Calculated properties

## triclinic As1 Cl3 F1 Rb1 in P1, triclinic
TASK results
calculated minimum direct band gap: 4.753 eV

## orthorhombic Ag1 Bi2 Cu1 In2 in F222, orthorhombic
r²SCAN+SOC results
heat of formation: 0.15 eV atom⁻¹

## tetragonal Ga2 Ge1 Te1 in I-42d, tetragonal, (001) biaxial strain, ε = +1%
PBEsol results
volume per atom: 26.5 Å³ per atom

## wadsleyite (Mg2SiO4) in Imma, orthorhombic
SevenNet-l3i5 (machine-learned potential) results
remark: without LO-TO splitting
maximum zone-center phonon frequency (no LO-TO splitting): 904 1/cm
experimental value: Mg2SiO4 (Fd-3m): highest zone-centre phonon = 834 cm⁻¹ (Raman)

## trigonal Co3 Mg1 Mn6 O16 in P3m1, trigonal
BEEF-vdW results
remark: not the ground state
volume per atom: 10.3 Å³ per atom

## stibnite Sb2S3, (001) biaxial strain, ε = +4.5%
LDA results
volume per atom: 24.1 Å³ per atom
experimental value: unstrained Sb2S3 (Pnma): volume = 24.38 Å³/atom (293 K, diffraction)

## tetragonal Al1 Ba1 Sr2 in P4mm, tetragonal, lattice parameters set to Sr2CaAl values
HISS results
remark: without LO-TO splitting
maximum zone-center phonon frequency (no LO-TO splitting): 198 1/cm

## cubic Ag1 Cs1 F6 Fr2 in Fm-3m, cubic
LAK results
DOS near EF (about ±0.2 eV): 0.924 states/eV per atom

## monoclinic Cl3 Te1 in Cm, monoclinic, at 6 GPa
rVV10 results
calculated minimum direct band gap: 2.435 eV

## hexagonal Ge1 Hf2 N1 in P63/mmc, hexagonal
MS-PBEl results
calculated energy gap: 0.00 eV

## monoclinic B2 Ba1 Mg1 S6 Sr1 in Cm, monoclinic
r2SCAN results
remark: doubtful
hole effective mass (harmonic mean over directions): 0.712 m₀

## La6AsPSe4 in C2/m
r²SCAN+D4 results
DOS near EF (about ±0.4 eV): 0.482 states/eV per atom